Experimentally, Mg2Pb (Fm-3m) has a volume of 26.38 Å³/atom (293 K, diffraction). Within PBE0, antifluorite Mg2Pb is found to have a volume of 26.5 Å³/atom.
Within r2SCANh, InVO4 (Cmcm) is found to have a calculated bandgap of 4.55 eV.
In the lab, Ga2O3 (C2/m) shows a bulk modulus of 185 GPa (β, Voigt average from measured single-crystal stiffnesses). β-Ga2O3 (C2/m) was studied in PET-OMAD, Reuss's bound at 300 K, on a structure that the potential relaxed and DFT didn't, where its K_0 equals 158 GPa.
Experimentally, LiCaAlF6 (P-31c) has a Young's modulus of 110 GPa (single crystal). LiCaAlF6 (P-31c) was studied in vdW-DF-cx, where its isotropic shear modulus equals 37.5 GPa, its polycrystalline elastic modulus E equals 95.0 GPa, its aggregate Poisson's ratio equals 0.267, its C11 equals 116 GPa, its C12 equals 39.6 GPa and its C13 equals 49.0 GPa.
Al20LaTi2 (Fd-3m) was studied in PBE+D3, where its net spin moment equals 0.00 μB per atom.
Experimentally, In3La (Pm-3m) has a formation enthalpy of -209 kJ/mol (AuCu3 type, 298 K, calorimetry). In3La (Pm-3m) was studied in MS2, where its formation energy per atom equals -0.54 eV per atom.
O21Pb4Se6V2 (Fdd2) was studied in BEEF-vdW, where its formation energy per atom equals -1.27 eV per atom.
Within hybrid DFT (HSE06), AgBiCl6Cs2 double perovskite is found to have a calculated smallest direct gap of 3.90 eV.
Experimentally, Na (Im-3m) has a = 4.291 Å (bcc, 293 K). Within RPBE, bcc Na is found to have a cell length a of 4.288 Å.
When AlNb3 (Pm-3n) is measured, a = 5.186 Å (A15, ceramic, sintered). Within r2SCAN+D3, A15 AlNb3 is found to have a cell length a of 5.155 Å.
Ag5IO6 (R-3c) was studied in hybrid DFT (HSE06), where its formation energy per atom equals -0.14 eV per atom.
In the lab, NbS2Cl2 (C2/m) shows a = 6.278, b = 11.091, c = 6.693 Å (crystal structure determination, on the paper's own axes). Within DFT (PBE), NbS2Cl2 (C2/m) (remark: it relaxed far from the starting structure) is found to have a cell length a of 6.363 Å, a lattice constant b of 11.185 Å, a c-axis length of 7.997 Å and a lattice parameter β of 111.44 deg.
Na2In2GeSe6 (Cc) was studied in DFT (r2SCAN), where its cell length a equals 12.728 Å, its lattice constant b equals 8.281 Å, its c-axis length equals 12.948 Å and its lattice parameter β equals 108.53 deg.
Experiment gives Sr2Co2O5 (Ima2) a volume of 13.36 Å³/atom (diffraction). Sr2Co2O5 (Ima2) was studied in LAK, where its volume equals 13.8 Å³/atom.
alpha-C2SiTi3 was studied in r2SCAN+D3, where its C33 equals 388 GPa, its C44 equals 168 GPa and its C66 equals 151 GPa.
As measured, NdO4V (I41/amd) has a highest zone-centre phonon of 871 cm⁻¹ (Raman). Within PBE+D3, NdO4V (I41/amd) (remark: without LO-TO splitting) is found to have a highest phonon wavenumber at q = 0 (without LO–TO splitting) of 876 cm^-1.